DFT results

compound & space group & case & theory & remark & result & experiment \\
\hline
cubic CsPbF$_3$ & Pm$\bar{3}$m & +0.5% uniaxial strain along [111] & DFT (LDA) & - & unit-cell edge length a 4.719 Å; volumetric mass density 6.276 g/cm3; average nearest-neighbor distance 2.553 Å; shortest center-to-vertex distance in the F coordination polyhedron 2.359 Å; maximum first-shell bond length around fluorine 2.359 Å; average strain perpendicular to the loading direction -0.209 % & unstrained CsPbF3 (Pm-3m): a = 4.8 Å, density 6 g/cm³ \\
Cd5SeTe4 & I4/mmm & - & SevenNet-l3i5 (machine-learned potential) & - & atomic volume 28 Å3/atom & - \\
ZrTe2 & P-3m1 & - & rev-vdW-DF2 & - & atomic volume 31 Å3/atom & - \\
NaAgS & I4/mmm & - & WC & - & theoretical E$_g$ (direct) 2.488 eV & - \\
ordered Si$_{0.5}$Ge$_{0.5}$ & P3m1 & at 4 GPa & DFT-PBE & - & atomic volume 21 Å3/atom & - \\
BiGe2SbS5 & - & sheet & HSEsol & - & theoretical E$_g$ (direct) 1.083 eV & - \\
FePtPdNi & R3m & -2% biaxial strain in the (10-10) plane & DFT-PBEsol & - & lattice strain perpendicular to the (10$\bar{1}$0) planes 1.848 % & - \\
ordered In$_{0.25}$Ga$_{0.25}$Al$_{0.5}$N & P3m1 & +1% biaxial strain in the (0001) plane & HSEsol & - & theoretical bandgap energy 2.3 eV & - \\
In2GaAl3N6 & Cm & -2.4% biaxial strain in the (001) plane & DFT-PBE & - & strain-induced change in total energy 14.15 meV/atom; average in-plane normal stress (+ tensile, − compressive) -7.693 GPa & - \\
Hf3WGe3Si5 & P2 & - & PET-OMAD-S (machine-learned potential) & - & lowest optical phonon frequency at Γ (imaginary shown as negative) 83.87 cm-1 & - \\
In$_3$Cu$_5$O$_4$ & Cm & at 3 GPa & MACE-MPA-0 (machine-learned potential) & - & atomic volume 16 Å3/atom & - \\
HfO$_2$ & P4$_2$/nmc & -1.2% biaxial strain in the (001) plane & PET-MAD-S 1.6+D3(BJ) (machine-learned potential) & - & atomic volume 11 Å3/atom & unstrained HfO2 (P21/c): volume 11.53 Å³/atom (diffraction) \\
Pt3Cu & P-6m2 & - & BLYP & doubtful: it includes the strain energy of another functional's geometry & ΔE$_f$ 0.0 eV/atom & - \\
rock-salt AgCl & Fm$\bar{3}$m & on the lattice of NaCl & GW (G0W0 from LDA) & - & theoretical bandgap energy 2.5 eV & unstrained AgCl (Fm-3m): band gap 3.25 eV (0 K, indirect) \\
BiCoO$_3$ & R3c & +1% biaxial strain in the (0001) plane & DFT-PBEsol & - & atomic volume 11 Å3/atom & - \\
rhombohedral BN & - & - & GFN1-xTB (tight binding) & - & compression modulus 126 GPa & bulk modulus 33.4 GPa (rhombohedral, energy-dispersive XRD) \\
Ga5P2As3 & Imm2 & +2% uniaxial strain along [010], other dimensions held & DFT-PBEsol & - & average nearest-neighbor distance 2.401 Å; shortest center-to-vertex distance in the Ga coordination polyhedron 2.380 Å; maximum first-shell bond length around gallium 2.476 Å & - \\
Ag$_3$Zn & Pm$\bar{3}$m & - & WC & - & atomic volume 16 Å3/atom & - \\
Na$_4$Ti$_3$NiO$_8$ & R$\bar{3}$m & - & PBE+U & - & maximum local spin moment 1.770 μ_B & - \\
Al$_6$PAs$_5$ & P3m1 & - & GFN1-xTB (tight binding) & without LO-TO splitting & highest optical phonon frequency at Γ 420 cm-1 & - \\
BaSnHfTiO$_6$ & F$\bar{4}$3m & - & DFT-r2SCAN & - & directionally averaged hole effective mass (harmonic mean) 0.853 m_e & - \\
ordered HfS$_{1.5}$Se$_{0.5}$ & Imm2 & - & MACE-MPA-0 (machine-learned potential) & - & compression modulus 37 GPa & - \\
low cristobalite (SiO$_2$) & - & - & PBE0 & - & theoretical bandgap energy 8.1 eV & SiO2 (phase not stated): band gap 9.0 eV (300 K) \\
ordered Ba$_{0.5}$Ca$_{0.5}$NbO$_3$ & P4/mmm & at 10 GPa & HSEsol & - & theoretical bandgap energy 0.0 eV & - \\
InGa$_2$As$_2$Sb & P3m1 & -2.4% uniaxial strain along [1-100] & MACE-MPA-0 (machine-learned potential) & - & atomic volume 28 Å3/atom & - \\
NaRhVO$_4$ & Pnma & - & PBE+U & - & theoretical gap between occupied and unoccupied bands at the sampled k-points (may overestimate the band gap, reported as 0 below 0.1 eV) 0.00 eV & - \\
ordered GeZr$_{0.5}$Ti$_{0.5}$O$_3$ & I4mm & - & r2SCAN+rVV10 & - & ΔE$_f$ -2.4 eV/atom & - \\
ordered Sn$_{0.4}$Ge$_{0.2}$Si$_{0.4}$ & R3m & +1% biaxial strain in the (0001) plane & LAK & - & DOS within ~0.2 eV of E$_F$ 0.018 states/eV per atom & - \\
ordered In$_{0.5}$Ga$_{0.5}$S & R3m & - & PBE+D3(BJ) & - & directionally averaged hole effective mass (harmonic mean) 0.315 m_e; arithmetic mean of the Voigt and Reuss shear moduli 20.16 GPa; VRH Young's modulus 49.89 GPa; C11 90.19 GPa; C12 25.94 GPa & - \\
YAlSi$_2$O$_7$ & C2 & - & DFT-PBEsol & - & theoretical E$_g$ (direct) 4.734 eV & - \\
HfSn$_3$C$_4$ & P$\bar{4}$3m & - & DFT-PBE & - & unit-cell edge length a 5.081 Å; volumetric mass density 7.378 g/cm3; average nearest-neighbor distance 2.190 Å & - \\
La$_4$Ga$_2$N$_5$ & C2/m & - & PET-OMat-S (machine-learned potential) & - & compression modulus 90 GPa & - \\